Calculated properties

SrFe₂TiO₆ (P4/mmm)
functional: GGA-PBEsol
remark: doubtful
formation energy: -1.8 eV/atom

Ni4Hg3Sn3 (P2/m)
functional: LDA
formation energy: 0.0 eV/atom

CdHg4ZnTe6 (Cm)
functional: GGA-PBEsol
formation energy: -0.2 eV/atom

SnGeSi (Imm2)
functional: SCAN
remark: doubtful: it includes the strain energy of another functional's geometry
formation energy: 0.1 eV/atom

InGa₄PSb₄ (R3m)
functional: revTPSS
remark: doubtful: it includes the strain energy of another functional's geometry
formation energy: -0.1 eV/atom

LiF2H (R-3m)
functional: revTPSS
formation energy: -2.2 eV/atom
measured: formation enthalpy -942.5 kJ/mol (298.15 K, National Bureau of Standards evaluation of thermochemical data)

TaWCo₃Cu (R3m)
functional: LDA
formation energy: -0.1 eV/atom

Bi₂FeAlO₆ (C2/m)
functional: TPSS
remark: doubtful: it includes the strain energy of another functional's geometry
formation energy: -1.6 eV/atom

HfTaVC₃ (C2/c)
functional: revTPSS
remark: doubtful: it includes the strain energy of another functional's geometry
formation energy: -0.8 eV/atom

Sc₂GaN₃ (P6̄m2), P3m1 ordering, 33% unlike pairs
functional: PET-MAD-S 1.6 (machine-learned potential)
formation energy: -1.5 eV/atom

HfTaNbSe₆ (P3m1)
functional: rev-vdW-DF2
formation energy: -1.0 eV/atom

GeBi₂S₂Te₂ (I4̄m2)
functional: r2SCAN+rVV10
formation energy: -0.1 eV/atom

TiRu2Ag (P4/mmm)
functional: GGA-PBE
remark: doubtful: it includes the strain energy of another functional's geometry
formation energy: 0.0 eV/atom

NiP₂S₄ (C2/m)
functional: GGA-PBE
formation energy: 0.0 eV/atom

L10 FeNi (P4/mmm)
functional: PET-OMat-S (machine-learned potential)
formation energy: -0.1 eV/atom

Pb₃SeTe₂ (C2/m)
functional: r²SCAN
formation energy: -0.6 eV/atom

Rb₅NaSe₃ (P6̄2m)
functional: r²SCAN
remark: doubtful: it includes the strain energy of another functional's geometry
formation energy: -1.1 eV/atom

Ti₄Co₅Ni (P4/mmm)
functional: GGA-PBE
formation energy: -0.3 eV/atom

Ta2WCo9 (R3m)
functional: WC
remark: doubtful: it includes the strain energy of another functional's geometry
formation energy: -0.2 eV/atom

ZrMoS₄ (P6̄m2)
functional: PBE+D3(BJ)
formation energy: -1.2 eV/atom

AgBiAsI (Pmc2₁)
functional: SCAN
remark: doubtful: it includes the strain energy of another functional's geometry
formation energy: 0.2 eV/atom

MoSn (P2₁3)
functional: TPSS
remark: doubtful: it includes the strain energy of another functional's geometry
formation energy: 0.2 eV/atom

AuRuC2O6 (R-3)
functional: r²SCAN
remark: doubtful: it includes the strain energy of another functional's geometry
formation energy: -0.9 eV/atom

Zr₃Si₅C₄Ge₄ (Pm)
functional: PET-OMAD-S (machine-learned potential)
formation energy: -0.1 eV/atom

FeNiGeSi (P21)
functional: GGA-PBEsol
remark: doubtful: it includes the strain energy of another functional's geometry
formation energy: -0.3 eV/atom

Pb₂ZrTiO₆ (Amm2)
functional: r²SCAN
remark: doubtful: it includes the strain energy of another functional's geometry
formation energy: -2.7 eV/atom

Nb₂WCN₂ (Pm)
functional: r²SCAN
formation energy: -0.8 eV/atom

CaTa2O6 (Fm-3m)
functional: GGA-PBE
formation energy: -2.9 eV/atom

Ga5Al3N8 (P3m1)
functional: MACE-MPA-0 (machine-learned potential)
formation energy: -0.9 eV/atom

LiLaRu₂O₆ (Imm2)
functional: r²SCAN
formation energy: -2.0 eV/atom

TiHfCN (P4/mmm)
functional: LDA
formation energy: -1.6 eV/atom

PbZnTe2 (R-3m)
functional: SevenNet-l3i5 (machine-learned potential)
formation energy: -0.3 eV/atom